Simulation summary

compound, symmetry, system, measured, functional, remark, result
Ni5LiCs4S8, "Cm, #8", two widely spaced dopants, -, r²SCAN+rVV10, doubtful: it includes the strain energy of another functional's geometry, defect–defect interaction energy (negative if attractive) -0.045 eV
Pb4SnS3Se2, Cm, "(010) surface, 4.2 Å film", -, SevenNet-0 (machine-learned potential), -, surface energy 0.1 J/m2
VTiGe (100) surface, "Pnma, #62", 6.6 Å thin film, -, DFT-PBEsol, -, DOS spin polarization near E_F 8.44 %; highest spin magnetic moment among all atomic sites 1.522 Bohr magnetons
Sn4HfSSe9, -, "arsenic dopant on a selenium site (site 2 of 9) in a sheet, 1-in-18 replacement", -, DFT-PBEsol, -, calculated electronic gap between occupied and empty levels 0.000 eV
Zn4Hg3Te7, "P1, #1", "indium dopant on a zinc site (site 2 of 4), 1-in-8 replacement", -, hybrid DFT (HSE06), doubtful: it includes the strain energy of another functional's geometry, substitution energy 1.2 eV
SnLa2SrO6, "P21/c, #14", "indium dopant on a tin site, 1-in-4 replacement", -, MS1, doubtful: it includes the strain energy of another functional's geometry, substitution energy 1.6 eV
NiZrGe (100) surface, "Pnma, #62", 9.8 Å thin film, -, GAM, doubtful: it includes the strain energy of another functional's geometry, surface energy 2.4 J/m2
PtFe5 (11-20) surface, "R-3m, #166", 3.9 Å thin film, -, hybrid DFT (HSE06), not the ground state; doubtful: it includes the strain energy of another functional's geometry, surface energy 0.9 J/m2
CdZn3O4, R-3m, "Al substituting for Zn (site 2 of 2), 8.33% Al", "CdZn3O4 (alloy, P63mc): band gap 2.46 eV (film, near-band-edge luminescence)", hybrid DFT (HSE06), -, calculated width of the largest electronic gap close to E_F 1.524 eV; calculated electronic gap between occupied and empty levels 0.000 eV
AlNi5 (10-10) surface, "P-62m, #189", 7.4 Å thin film, -, HISS, -, mean density of states in a window of roughly ±0.2 eV centred on E_F 0.208 states/eV per atom; DOS spin polarization near E_F 19.14 %; highest spin magnetic moment among all atomic sites 0.946 Bohr magnetons
Bi2Sr4Sb, "I-42d, #122", "neutral antimony vacancy, 28-atom cell, chemical potentials of the pure elements", -, r²SCAN+SOC, doubtful: it includes the strain energy of another functional's geometry, E_form 1.5 eV
Mo8NbTa2 (001) surface, "C2/m, #12", 13.7 Å thin film, -, DFT (r2SCAN), -, E_vac − E_F 3.7 eV
K2H4CdCr2O10, "P-1, #2", "cesium dopant on a potassium site, dopant: Cs, 16.7%", -, hybrid DFT (HSE06), -, lattice parameter a 5.961 angstrom; b 6.597 angstrom; c lattice constant 7.811 angstrom; mean distance between the dopant and its 9 nearest neighbours 3.046 angstrom; ΔV_atom/V_atom 2.324 %
Pd3CuTa6, "Amm2, #38", -, -, DFT (r2SCAN), -, mean density of states in a window of roughly ±0.4 eV centred on E_F 0.672 states/eV per atom; mixing enthalpy with respect to I4/mmm Ta3Pd2 and I4/mmm Ta3Cu2 -12.54 meV atom⁻¹
ZrPdIn2, Cmcm, "(001) surface, 3.5 Å film", -, DFT-PBEsol, -, mean density of states in a window of roughly ±0.2 eV centred on E_F 1.666 states/eV per atom
PuCaO4 (11-20) surface, "R-3m, #166", 7.7 Å thin film, -, hybrid DFT (HSE06), -, VBM depth below vacuum 5.4 eV
NiTiGe half-Heusler, -, -, -, DFT (LDA), -, compression modulus 173 GPa
Sc3S4, Cmmm, -, -, LAK, doubtful: it includes the strain energy of another functional's geometry, formation energy per atom -2.2 eV/atom
Sc4GeTeSe2, "P2/m, #10", "neutral selenium vacancy (site 2 of 2), 32-atom cell, chemical potentials of the pure elements", -, SOGGA11, doubtful: it includes the strain energy of another functional's geometry, E_form 3.7 eV
Li2MgSiSe4, "I-42m, #121", -, -, TASK, -, direction-averaged hole mass m_h (harmonic mean) 1.334 m_e
In8PAs3Sb4, Cm, "Ge substituting for Sb (site 2 of 4), 1 in 12", -, rev-vdW-DF2, doubtful: it includes the strain energy of another functional's geometry, substitution energy 0.6 eV
Zn2HgMg2Te5, "Imm2, #44", -, -, r²SCAN+rVV10, -, CBM effective mass 0.13 m_e
FeRuSrGe2, "I-4m2, #119", "gallium dopant on a germanium site, dopant: Ga, 10%", -, DFT-PBEsol, -, lattice parameter a 4.076 angstrom; c lattice constant 10.87 angstrom; mean distance between the dopant and its 4 nearest neighbours 2.451 angstrom; ΔV_atom/V_atom 0.162 %
InAl7Hg2Sb8Te2, "Pm, #6", -, -, DFT-PBEsol, -, volume per atom 31 Å3/atom
MgCaSb2, "Pmmn, #59", -, -, HISS, "doubtful: the k-points may have missed a band edge, or a crossing of bands", calculated lowest direct band-gap energy E_dir 0.831 eV
RbLiCl2, P4/nmm, "neutral Cl interstitial, 32-atom cell", -, DD-RSH-CAM, -, calculated electronic gap between occupied and empty levels 4.495 eV; total magnetic moment per cell 1 Bohr magnetons; highest spin magnetic moment among all atomic sites 0.629 Bohr magnetons
SnPd2 (10-10) surface, "P-62m, #189", 12.8 Å thin film, -, r²SCAN+SOC, -, E_vac − E_F 4.6 eV
Ni9CoZr2, "P4/mmm, #123", -, -, DFT (r2SCAN), -, mean density of states in a window of roughly ±0.4 eV centred on E_F 0.592 states/eV per atom; DOS spin polarization near E_F -66.70 %; highest spin magnetic moment among all atomic sites 2.221 Bohr magnetons
Sc8Te3Se5, Imm2, -, -, OFR2, doubtful: it includes the strain energy of another functional's geometry, mixing enthalpy with respect to P63/mmc ScTe and P63/mmc ScSe 43.92 meV atom⁻¹
Ba4AsBr5 (100) surface, "Immm, #71", 9.7 Å thin film, -, WC, -, VBM depth below vacuum 3.2 eV
Cu4Au, "C2/m, #12", "neutral gold vacancy, 30-atom host supercell", -, DFT-PBEsol, doubtful: it relaxed to a cell whose proportions differ from the given one's by over 8%, mean density of states in a window of roughly ±0.4 eV centred on E_F 0.298 states/eV per atom
AgCeSi2 (100) surface, "Cmcm, #63", 8.3 Å thin film, -, DFT-PBEsol, -, surface energy 1.6 J/m2